Computed values

We ran r2SCAN on Rb2SiH2F4 [C2/m] and found that its volume per atom is 14.8 Å³ per atom.
We ran r2SCAN on Pt4Cu3Ge [I4/mmm] and found that its volume per atom is 13.7 Å³ per atom.
When CsAlP2Se3S4 [C2] is calculated with r2SCAN+rVV10, the volume per atom is 26.8 Å³ per atom.
When hexagonal C$_{4}$H$_{12}$Cl$_{4}$FeP [P6$_{3}$mc] is calculated with r2SCAN+rVV10, the volume per atom is 13.3 Å³ per atom.
When monoclinic MgSc$_{2}$V$_{2}$O$_{8}$ [C2] is calculated with r2SCAN+U, the volume per atom is 12.6 Å³ per atom.
We ran r2SCAN+rVV10 on cubic Tl$_{4}$PaU$_{3}$S$_{12}$ [Im$\bar{3}$m] and found that its volume per atom is 27.8 Å³ per atom.
We ran r2SCAN on Sr2Pd6Sn [C2/m] and found that its volume per atom is 20.1 Å³ per atom.
We ran r2SCAN on orthorhombic Ni$_{6}$InSb [Pmm2] and found that its volume per atom is 12.5 Å³ per atom.
When tetragonal Ti$_{2}$Co$_{2}$Au [P4/mbm] is calculated with r2SCAN, the volume per atom is 13.7 Å³ per atom.
When tetragonal Sr$_{2}$Pt$_{4}$AgIn$_{3}$ [P$\bar{4}$m2] is calculated with r2SCAN, the volume per atom is 22.4 Å³ per atom.
We ran r2SCAN+rVV10 on tetragonal CdAu$_{2}$Br$_{4}$ [I$\bar{4}$2m] and found that its volume per atom is 29.5 Å³ per atom.
When Ba3NpO6 [C2/m] is calculated with r2SCAN+U, the volume per atom is 18.4 Å³ per atom.
We ran r2SCAN+U on monoclinic Cu$_{2}$(AsO$_{4}$)Cl [P2$_{1}$/m] and found that its volume per atom is 14.0 Å³ per atom. When Cu2(AsO4)Cl (P21/m) is measured, the volume is 13.96 Å³/atom (diffraction).
We ran r2SCAN on Y2Ag2US6 [C2/m] and found that its volume per atom is 25.1 Å³ per atom.
When triclinic KUH$_{2}$Br$_{8}$ [P$\bar{1}$] is calculated with r2SCAN+rVV10, the volume per atom is 31.8 Å³ per atom.
We ran r2SCAN on Li4O(CO3) [Cm] and found that its volume per atom is 9.9 Å³ per atom.
We ran r2SCAN+U on triclinic Mn$_{3}$Cr$_{3}$W$_{2}$O$_{16}$ [P1] and found that its volume per atom is 11.2 Å³ per atom.
When trigonal Tl$_{2}$Ga$_{2}$Sb$_{2}$O$_{7}$ [P$\bar{3}$m1] is calculated with r2SCAN, the volume per atom is 18.8 Å³ per atom.
We ran r2SCAN on tetragonal La$_{2}$ZrN$_{2}$Se$_{2}$ [I4/mmm] and found that its volume per atom is 20.4 Å³ per atom.
When orthorhombic CrRh$_{2}$Ir [Ama2] is calculated with r2SCAN, the volume per atom is 13.6 Å³ per atom.
When triclinic Rb$_{5}$Ni$_{2}$O$_{4}$ [P$\bar{1}$] is calculated with r2SCAN, the volume per atom is 22.6 Å³ per atom.
When FeIr2 [Cm] is calculated with r2SCAN, the volume per atom is 13.6 Å³ per atom.
When Ca4AlTi3Si4O19F [P-1] is calculated with r2SCAN, the volume per atom is 11.3 Å³ per atom.
We ran r2SCAN on monoclinic Ca$_{3}$Pd$_{4}$Bi$_{2}$ [C2/m] and found that its volume per atom is 23.6 Å³ per atom.